First-principles data

We ran rVV10 on a neutral Mo-on-Te antisite (next to 3 Mo) in WMo3Se4Te4 (Imm2) (24-atom cell) and found that its average outward movement of the atoms coordinating the defect site is -0.158 Å and its maximum host-atom displacement Δr_max is 0.185 Å. When substitutional Au on the Pd site in C15 Laves phase BaPd2 (1 in 16) is calculated with r2SCAN, the substitution energy is 0.04 eV. When substitutional Zn on the Tl site in BaMg2Tl (Fm-3m) (1 in 8) is calculated with r2SCAN, the DOS near EF (about ±0.4 eV) is 0.375 states/eV per atom. We ran LDA on the (110) surface of zinc-blende GaP (F-43m) (7.8 Å film) and found that its electron affinity (EA) is 4.38 eV. Measurements on the (110) surface of GaP (F-43m) find an electron affinity of 3.74 eV ((110) face, photoemission ionisation energy less the band gap). We ran PBE on hcp Ni and found that its DOS near EF (about ±0.2 eV) is 1.948 states/eV per atom, its average vF is 2.188 10⁵ m/s, its spin polarization near the Fermi level is -82.91 % and its max. atomic spin moment ms is 0.650 μB. Measurements on Ni (Fm-3m) find an ordered moment of 0.6 μB (for Ni, reduced to saturation at 0 K). When O3PbZr (Amm2) is calculated with PBEsol, the V/N is 14.5 Å³ per atom. Measurements on it find a volume of 14.36 Å³/atom (diffraction). We ran HSE06 on alpha-NaS(10-10) surface (17.7 Å film) and found that its calculated Eg (direct) is 2.359 eV. When the (001) surface of LaNbO4 (I41/a) (5.9 Å film) is calculated with PBE, the electron affinity (EA) is 2.73 eV. We ran LDA on a freestanding sheet of 4H(b)-Se2Ta (1 layer) and found that its electron work function is 4.99 eV. When the (100) surface of Hf3ZrN4 (Imm2) (6.2 Å film) is calculated with PET-OMat-S (machine-learned potential), the specific surface energy is 1.88 J m-2. When ordered Ba0.5Sr0.5HfO3 (I-42m) is calculated with PBEsol (remark: doubtful), the harmonic average of the effective mass of holes over crystal directions is 2.271 m_e. We ran rev-vdW-DF2 on NiO3P (C2/m) (remark: not the ground state) and found that its lattice parameter a is 4.907 Å, its cell parameter along the b axis is 8.412 Å and its c-axis length is 5.416 Å. We ran LDA on ordered Mg0.25Cd0.75S0.375Se0.625 (Cm) and found that its conduction-band effective mass is 0.11 m_e. We ran PBEsol on body-centered tetragonal OZn(100) surface (11.0 Å film) and found that its electron affinity (EA) is 4.71 eV. Experiment gives OZn (wurtzite, P63mc) an electron affinity of 4.35 eV. We ran r2SCAN on Pt2Pd2GeSi (Pmmm) and found that its DOS near EF (about ±0.4 eV) is 0.311 states/eV per atom. We ran r2SCAN on ordered Al0.25In0.25Ga0.5Sb0.75As0.25 (Pm) and found that its excess enthalpy over a mechanical mixture of Pm AlInGa2Sb4 and Pm AlInGa2As4 is 36.39 meV/atom. We ran SevenNet-0 (machine-learned potential) on neutral H in an interstitial position in C2SiTi (P6_3mc) (32-atom cell, from the pure elements) and found that its defect formation energy is 0.61 eV. We ran LDA on the neutral O vacancy (site 2 of 6) in ordered In0.5Ga1.5O3 (Cm) (30-atom cell, from the pure elements) (remark: doubtful: it includes the strain energy of another functional's geometry) and found that its defect formation energy is 4.43 eV. We ran PBE+D3(BJ) on B4N3P (R-3m) and found that its V/N is 10.9 Å³ per atom. We ran PBE+D3(BJ) on a freestanding sheet of As2Se3 (C2/m) (1 layer) and found that its cleavage energy Ecl is 0.50 J m-2. When rock salt SeSn(001) surface (Fm-3m) (6.0 Å film) is calculated with WC, the calculated Eg (direct) is 0.864 eV. In experiments on bulk SeSn (orthorhombic layered Pmcn, Pnma), the smallest direct gap is 1.05 eV (300 K, polarised white-light reflection/transmission). When AlB5O (C2/m) is calculated with SCAN, the conduction-band effective mass is 0.37 m_e. We ran r2SCAN on H2P2ZrO6 (P-3m1) and found that its calculated Eg (direct) is 4.839 eV. When a neutral As antisite on the Li site in AsCoLi (P4/nmm) (24-atom cell, from the pure elements) is calculated with PBEsol, the defect formation energy is 1.72 eV. When the neutral Au vacancy in Au2MgO4Si (P-3m1) (32-atom cell, from the pure elements) is calculated with PBE, the defect formation energy is 0.59 eV. When As3Ga2In(11-20) surface (P3m1) (8.3 Å film) is calculated with PBE, the specific surface energy is 0.47 J m-2. We ran r2SCAN on neutral H in an interstitial position in ordered AlP0.5As0.5 (Pmn2_1) (32-atom cell) (remark: doubtful) and found that its M_tot per cell is 0.111 μB and its max. atomic spin moment ms is 0.004 μB. When ordered PbS0.5Se0.5(11-20) surface (R-3m) (4.3 Å film) is calculated with HSE06, the electron affinity (EA) is 2.97 eV. We ran PET-MAD-S 1.6+D3(BJ) (machine-learned potential) on the (100) surface of Bi2NbVO8 (I-4m2) (3.7 Å film) and found that its specific surface energy is 0.56 J m-2. When AuCa3(010) surface (Pnma) (9.7 Å film) is calculated with LDA, the electron work function is 2.79 eV. When Mg3Ag (Immm) is calculated with revPBE, the DOS near EF (about ±0.4 eV) is 0.302 states/eV per atom, the intraband plasma frequency ωp (isotropic average) is 6.692 eV and the ρ × λ (directional average) is 12.85 10⁻¹⁶ Ω m². When CoFeSi4(11-20) surface (R-3m) (3.8 Å film) is calculated with PBEsol (remark: doubtful), the electron work function is 4.83 eV.